According to HSE06+D3(BJ), Pd3TaTeSe7 in #6 has a density of states within about 0.4 eV of the Fermi level of 0.296 states/eV per atom. At the r2SCAN meta-GGA level, V2MoSe6 in #2 (C2/m-ordered) shows a density of states within about 0.4 eV of the Fermi level of 0.403 states/eV per atom. At the r²SCAN+rVV10 level, TiCo6Ge6 in #191 shows a density of states within about 0.4 eV of the Fermi level of 0.630 states/eV per atom. At the GAM level, Ni8CuAu3 in #187 (1.5 GPa) shows a density of states within about 0.4 eV of the Fermi level of 1.504 states/eV per atom, a spin polarisation near the Fermi level of -72.13 % and a largest spin moment on one atom of 0.617 μB. According to SOGGA, Zr2NbNi4Si4 in #44 has a density of states within about 0.4 eV of the Fermi level of 0.519 states/eV per atom. At the r2SCAN meta-GGA level, Mg3HfIr8 in #156 shows a density of states within about 0.4 eV of the Fermi level of 0.574 states/eV per atom. At the DFT (PBEsol) level, WMoC in #29 (uniaxial [001] strain of -0.8%) shows a density of states within about 0.4 eV of the Fermi level of 0.522 states/eV per atom, an energy relative to the unstrained cell of 1.114 meV/atom and a uniaxial stress, positive in tension of -3.287 GPa. According to HSE12, TaPt6Pb in Amm2 has a density of states within about 0.4 eV of the Fermi level of 0.324 states/eV per atom. According to MS-PBEl, Hg2Sn2AsSb3 in #42 has a density of states within about 0.4 eV of the Fermi level of 0.183 states/eV per atom. According to MGGAC, NbRu2Al in #221 has a density of states within about 0.4 eV of the Fermi level of 0.296 states/eV per atom. At the BEEF-vdW level, Fe6NiPtN2 in P4/mmm (P4/mmm order with 67% unlike pairs) shows a density of states within about 0.4 eV of the Fermi level of 0.923 states/eV per atom, a spin polarisation near the Fermi level of -63.20 % and a largest spin moment on one atom of 2.525 μB. In experiments on Mn5Ge3 (P63/mcm), the ordered moment is 2.35 μB (hexagonal Mn5Si3-type (D8_8), powder, for Mn, 50 K, vibrating sample magnetometry). At the DFT (PBEsol) level, hexagonal Mn5Ge3 shows a density of states within about 0.4 eV of the Fermi level of 0.819 states/eV per atom, a spin polarisation near the Fermi level of -5.53 % and a largest spin moment on one atom of 2.845 μB.